How well do first-principles methods describe C12H18N2S4 (P21/c)?

### Volume
| source | value | notes |
|---|---|---|
| r2SCAN+rVV10 | 9.81 Å³/atom | calculated |
| lab | 10.36 Å³/atom | 293 K, diffraction |